DFT results

[hybrid DFT (HSE06)] orthorhombic niobium dioxide chloride in #62: calculated Eg = 3.90 eV
[DFT (r2SCAN)] monoclinic LaPt2Sn2 in #11: volumetric mass density = 10.51 g/cm³, formation energy with respect to competing phases = 152 meV per atom, cohesive energy of the solid = 5.20 eV per atom, density of states at the Fermi energy = 0.40 per eV per atom
[DFT (r2SCAN)] tetragonal AgIn3Bi in #129: G-modulus = 13 GPa, E = 34 GPa
[DFT (PBE)] cubic CuVO3 in #204: K0 = 223 GPa
[DFT (r2SCAN)] triclinic Cs3Fe4(PO4)4 in #1 (remark: the magnetic order is undecided): maximum on-site magnetic moment = 3.48 Bohr magnetons, μ_0M_s = 0.00 T, abs(P(EF)) = 2 %
[r²SCAN+rVV10] tetragonal Na2TlGaSe4 in #82: volumetric mass density = 4.66 g/cm³, cohesive energy of the solid = 3.13 eV per atom
[DFT (r2SCAN)] FeF3 in Pm-3m: net spin moment = 0.00 μ_B/atom
[DFT (r2SCAN)] cubic Sr2GaAsO6 in #225: formation energy from the elements = -2.37 eV per atom
[r²SCAN+U] orthorhombic Ba3SrCo4O12 in #25: volumetric mass density = 5.95 g/cm³, formation energy with respect to competing phases = 10 meV per atom
[TASK] monoclinic GaClF2 in #12: calculated Eg^dir − Eg (TASK) = 0.22 eV
[r²SCAN+U+rVV10] rhombohedral Li3Ni4O7 in #146: V/N = 8.4 Å³ per atom
[DFT (r2SCAN)] triclinic MgZnTi2O6 in #2: volumetric mass density = 4.55 g/cm³, formation energy with respect to competing phases = 3 meV per atom, cohesive energy of the solid = 5.91 eV per atom
[DFT (r2SCAN)] rhombohedral NaHoO2 in #166: volumetric mass density = 6.75 g/cm³, formation energy with respect to competing phases = 9 meV per atom
[r²SCAN+rVV10] tetragonal VMnNi6 in #123: net spin moment = 0.65 μ_B/atom
[DFT (PBE)] monoclinic Rb2HfS3 in #12: volumetric mass density = 3.50 g/cm³, formation energy with respect to competing phases = -133 meV per atom, cohesive energy of the solid = 4.29 eV per atom
[DFT (r2SCAN)] tetragonal KMgBrCl2 in #123: formation energy from the elements = -2.06 eV per atom
[DFT (r2SCAN)] tetragonal ThCoB4 in #123: V/N = 10.5 Å³ per atom
[hybrid DFT (HSE06)] K2SiO3 in Cmcm: V/N = 16.8 Å³ per atom; vs experiment: K2SiO3 (P21/c): volume 16.80 Å³/atom (diffraction)
[DFT (PBE)] ScPt2Ag in Fm-3m: formation energy from the elements = -0.69 eV per atom
[r²SCAN+rVV10] monoclinic Cs2CdIBr3 in #11: net spin moment = 0.00 μ_B/atom
[the learned potential PET-MAD (on structures that it relaxed and DFT didn't)] monoclinic NaAgO2 in #12, ion: Na, by: vacancy: vacancy-mediated Na migration barrier (MLIP) = 0.26 eV, MLIP migration energy for three-dimensional vacancy-mediated Na diffusion = 2.78 eV
[r²SCAN+U] cubic Ba2GdUO6 in #225 (remark: the magnetic order is undecided): net spin moment = 0.80 μ_B/atom
[DFT (r2SCAN)] tetragonal GaZrTe in #129: K0 = 87 GPa
[a study of an altermagnet's splitting in HSE06 (with r²SCAN+rVV10's k-mesh correction)] CsLiMn2Sb2 in I4mm (remark: from a coarse k-mesh): mean altermagnetic spin-splitting energy calculated with the HSE06 hybrid functional = 0.115 eV